monoclinic Cd2Zn8S8TeSe (Pm), uniaxial strain ε = -0.75% along [100] by DFT (PBEsol) => length of lattice vector a 6.724 angstrom, cell parameter along the b axis 3.936 angstrom, c-axis lattice parameter 16.30 angstrom, calculated density 4.705 g/cm3, average nearest-neighbour interatomic distance 2.355 angstrom, distance from sulfur to the closest atom in its first coordination shell 2.296 angstrom
NaCl-type NaBr by DFT (PBEsol) => length of lattice vector a 5.931 angstrom, calculated density 3.276 g/cm3, average nearest-neighbour interatomic distance 2.965 angstrom [observed: a = 5.96 Å (rock-salt (B1), 298 K), density = 3.2 g/cm³ (NaCl structure)]
trigonal InGaSeTe (P-3m1), biaxial ε∥ = +2%, (0001) plane by PBE+D3(BJ) => length of lattice vector a 4.126 angstrom, c-axis lattice parameter 16.48 angstrom, calculated density 5.347 g/cm3, average nearest-neighbour interatomic distance 2.656 angstrom, distance from indium to the closest atom in its first coordination shell 2.628 angstrom, maximum distance from In to its first-shell neighbors 2.818 angstrom
monoclinic ordered Ba0.25Sr0.75Pb (Cm) by DFT (PBE) => length of lattice vector a 10.37 angstrom, cell parameter along the b axis 9.478 angstrom, c-axis lattice parameter 6.812 angstrom, calculated density 6.590 g/cm3, average nearest-neighbour interatomic distance 3.348 angstrom, β (conventional cell) 112.3 degrees
t-BaSnF4, biaxial ε∥ = -2.4%, (001) plane by PBE+D3(BJ) => length of lattice vector a 4.290 angstrom, c-axis lattice parameter 11.21 angstrom, calculated density 5.346 g/cm3, average nearest-neighbour interatomic distance 2.338 angstrom, distance from tin to the closest atom in its first coordination shell 2.125 angstrom, maximum distance from Sn to its first-shell neighbors 2.250 angstrom [observed: unstrained BaSnF4 (tetragonal ordered fluorite-type, P4/nmm): a = 4.354 Å (powder, diffraction); unstrained BaSnF4 (tetragonal, P4/nmm): density = 5.15 g/cm³ (X-ray density)]
tetragonal Cu2CdSiSe4 (I-4) by DFT (PBEsol) => length of lattice vector a 5.610 angstrom, c-axis lattice parameter 11.24 angstrom, calculated density 5.479 g/cm3, average nearest-neighbour interatomic distance 2.379 angstrom, distance from cadmium to the closest atom in its first coordination shell 2.609 angstrom, maximum distance from Cd to its first-shell neighbors 2.609 angstrom
Fe2Co3Pt (Cmmm) by DFT (PBEsol) => length of lattice vector a 4.104 angstrom, cell parameter along the b axis 12.16 angstrom, c-axis lattice parameter 2.803 angstrom, calculated density 11.48 g/cm3, average nearest-neighbour interatomic distance 2.409 angstrom, distance from platinum to the closest atom in its first coordination shell 2.485 angstrom
monoclinic Y2TaNbO8 (C2), uniaxial strain ε = +1.5% along [001] by DFT (PBEsol) => length of lattice vector a 7.006 angstrom, cell parameter along the b axis 10.86 angstrom, c-axis lattice parameter 5.122 angstrom, calculated density 6.603 g/cm3, average nearest-neighbour interatomic distance 1.958 angstrom, distance from oxygen to the closest atom in its first coordination shell 1.852 angstrom
orthorhombic B2NP (Amm2) by r2SCAN+D3(BJ) => length of lattice vector a 7.052 angstrom, cell parameter along the b axis 2.831 angstrom, c-axis lattice parameter 15.06 angstrom, calculated density 2.207 g/cm3, average nearest-neighbour interatomic distance 1.577 angstrom
orthorhombic Li4Sc5Cr2 (Pbam) by DFT (PBE) => length of lattice vector a 7.703 angstrom, cell parameter along the b axis 18.17 angstrom, c-axis lattice parameter 3.217 angstrom
orthorhombic Li2EuGaF7 (Imma) by PBE+U => length of lattice vector a 7.550 angstrom, cell parameter along the b axis 10.68 angstrom, c-axis lattice parameter 6.941 angstrom
tetragonal Ta3WMo4N4 (P4mm), biaxial ε∥ = -0.75%, (001) plane by DFT (PBEsol) => length of lattice vector a 3.035 angstrom, c-axis lattice parameter 15.59 angstrom, calculated density 13.49 g/cm3, average nearest-neighbour interatomic distance 2.159 angstrom, distance from tungsten to the closest atom in its first coordination shell 2.169 angstrom, maximum distance from W to its first-shell neighbors 2.214 angstrom
orthorhombic Ti3Al5 (Pmmm) by DFT (PBEsol) => length of lattice vector a 3.888 angstrom, cell parameter along the b axis 4.003 angstrom, c-axis lattice parameter 8.059 angstrom, calculated density 3.688 g/cm3, average nearest-neighbour interatomic distance 2.744 angstrom, distance from aluminum to the closest atom in its first coordination shell 2.716 angstrom
orthorhombic WMoO5 (Amm2), biaxial ε∥ = -0.5%, (100) plane by DFT (PBE) => length of lattice vector a 3.813 angstrom, cell parameter along the b axis 3.759 angstrom, c-axis lattice parameter 13.01 angstrom, calculated density 6.407 g/cm3, average nearest-neighbour interatomic distance 1.906 angstrom, distance from molybdenum to the closest atom in its first coordination shell 1.896 angstrom
Hf2ZrTiN4 (Cm) by DFT-LDA => length of lattice vector a 10.35 angstrom, cell parameter along the b axis 3.127 angstrom, c-axis lattice parameter 5.421 angstrom, calculated density 10.61 g/cm3, average nearest-neighbour interatomic distance 2.182 angstrom, β (conventional cell) 99.97 degrees
K2Li2AsBr (R3m), at 0.5 GPa by DFT (PBEsol) => length of lattice vector a 5.027 angstrom, c-axis lattice parameter 25.93 angstrom, calculated density 2.167 g/cm3, average nearest-neighbour interatomic distance 2.853 angstrom, distance from bromine to the closest atom in its first coordination shell 3.137 angstrom, maximum distance from Br to its first-shell neighbors 3.299 angstrom
orthorhombic Pr2GdNSe3 (Pnma) by PBE+U => length of lattice vector a 12.96 angstrom, cell parameter along the b axis 4.131 angstrom, c-axis lattice parameter 13.45 angstrom
orthorhombic Cs2LiVO4 (Cmc21), biaxial ε∥ = -2%, (001) plane by DFT (PBEsol) => length of lattice vector a 5.879 angstrom, cell parameter along the b axis 11.88 angstrom, c-axis lattice parameter 8.231 angstrom, calculated density 4.479 g/cm3, average nearest-neighbour interatomic distance 2.062 angstrom, distance from lithium to the closest atom in its first coordination shell 1.888 angstrom [observed: Cs2LiVO4 (Cmc21): a = 6.105, b = 12.226, c = 8.155 Å (diffraction, on the paper's own axes)]
orthorhombic ordered Cu3Al0.5Ga0.5 (Pmm2), 5 GPa by DFT (PBEsol) => length of lattice vector a 4.143 angstrom, cell parameter along the b axis 5.100 angstrom, c-axis lattice parameter 4.410 angstrom, calculated density 8.517 g/cm3, average nearest-neighbour interatomic distance 2.535 angstrom, distance from copper to the closest atom in its first coordination shell 2.533 angstrom
tetragonal Sr2PbHf3O9 (P4/mmm) by DFT (PBE) => length of lattice vector a 4.142 angstrom, c-axis lattice parameter 12.43 angstrom, calculated density 8.266 g/cm3, average nearest-neighbour interatomic distance 2.238 angstrom
orthorhombic MoRuN2 (Cmc21) by DFT (PBE) => length of lattice vector a 5.687 angstrom, cell parameter along the b axis 9.756 angstrom, c-axis lattice parameter 5.808 angstrom, calculated density 9.277 g/cm3, average nearest-neighbour interatomic distance 2.060 angstrom
AlSb, biaxial ε∥ = -1.2%, (111) plane by DFT (PBEsol) => length of lattice vector a 6.134 angstrom, calculated density 4.283 g/cm3, average nearest-neighbour interatomic distance 2.652 angstrom, distance from aluminum to the closest atom in its first coordination shell 2.652 angstrom, maximum distance from Al to its first-shell neighbors 2.668 angstrom, strain component in the direction normal to (111) 0.699 % [observed: unstrained AlSb (F-43m): a = 6.1 Å (298 K), density = 4.18 g/cm³ (solid at its melting point)]
hexagonal Nb5MoN6 (P-6m2), biaxial ε∥ = -1.6%, (0001) plane by DFT (PBEsol) => length of lattice vector a 2.879 angstrom, c-axis lattice parameter 17.17 angstrom, calculated density 8.686 g/cm3, average nearest-neighbour interatomic distance 2.187 angstrom, distance from nitrogen to the closest atom in its first coordination shell 2.162 angstrom, maximum distance from N to its first-shell neighbors 2.204 angstrom
orthorhombic YTiFe11C (Imm2) by DFT (PBE) => length of lattice vector a 4.821 angstrom, cell parameter along the b axis 8.537 angstrom, c-axis lattice parameter 8.479 angstrom
cubic Na3PSe4 by DFT (PBEsol) => length of lattice vector a 7.237 angstrom, calculated density 3.644 g/cm3, average nearest-neighbour interatomic distance 2.504 angstrom [observed: a = 7.309 Å (powder)]
orthorhombic MnFeBO4 (Pnma) by PBE+U => length of lattice vector a 9.654 angstrom, cell parameter along the b axis 3.196 angstrom, c-axis lattice parameter 9.541 angstrom
orthorhombic Pb2HfSnO6 (Pmm2), biaxial ε∥ = +2.4%, (001) plane by DFT (PBEsol) => length of lattice vector a 4.195 angstrom, cell parameter along the b axis 8.343 angstrom, c-axis lattice parameter 4.089 angstrom, calculated density 9.370 g/cm3, average nearest-neighbour interatomic distance 2.148 angstrom, distance from oxygen to the closest atom in its first coordination shell 1.985 angstrom
3R-MoSe2, biaxial ε∥ = -3%, (0001) plane by PBE+D3(BJ) => length of lattice vector a 3.185 angstrom, c-axis lattice parameter 19.34 angstrom, calculated density 7.443 g/cm3, average nearest-neighbour interatomic distance 2.511 angstrom, distance from selenium to the closest atom in its first coordination shell 2.510 angstrom, maximum distance from Se to its first-shell neighbors 2.512 angstrom [observed: unstrained MoSe2 (3-layer polytype, R3m): a = 3.292, c = 19.392 Å (powder); unstrained MoSe2 (hexagonal, P63/mmc): density = 6.9 g/cm³ (298 K)]
trigonal LaAl2Ge2 (P-3m1) by DFT (PBEsol) => length of lattice vector a 4.286 angstrom, c-axis lattice parameter 6.947 angstrom, calculated density 5.081 g/cm3, average nearest-neighbour interatomic distance 2.666 angstrom [observed: a = 4.297, c = 7.013 Å (powder, X-ray diffraction)]
trigonal Zr2NbN3 (P-3m1), biaxial ε∥ = +1.2%, (11-20) plane by DFT (PBE) => length of lattice vector a 3.235 angstrom, c-axis lattice parameter 7.918 angstrom, calculated density 7.423 g/cm3, average nearest-neighbour interatomic distance 2.262 angstrom, distance from niobium to the closest atom in its first coordination shell 2.244 angstrom, maximum distance from Nb to its first-shell neighbors 2.267 angstrom
monoclinic ordered Hf0.75Zr0.25O2 (P2/m), 3 GPa by DFT (PBE) => length of lattice vector a 4.842 angstrom, cell parameter along the b axis 3.226 angstrom, c-axis lattice parameter 9.688 angstrom, calculated density 8.282 g/cm3, average nearest-neighbour interatomic distance 2.086 angstrom, mean distance between the zirconium site and the 6 closest atoms 2.104 angstrom
monoclinic GeSi2O6 (C2), biaxial ε∥ = +0.8%, (100) plane by DFT (PBEsol) => length of lattice vector a 8.630 angstrom, cell parameter along the b axis 4.971 angstrom, c-axis lattice parameter 5.555 angstrom, calculated density 3.133 g/cm3, average nearest-neighbour interatomic distance 1.639 angstrom, distance from germanium to the closest atom in its first coordination shell 1.740 angstrom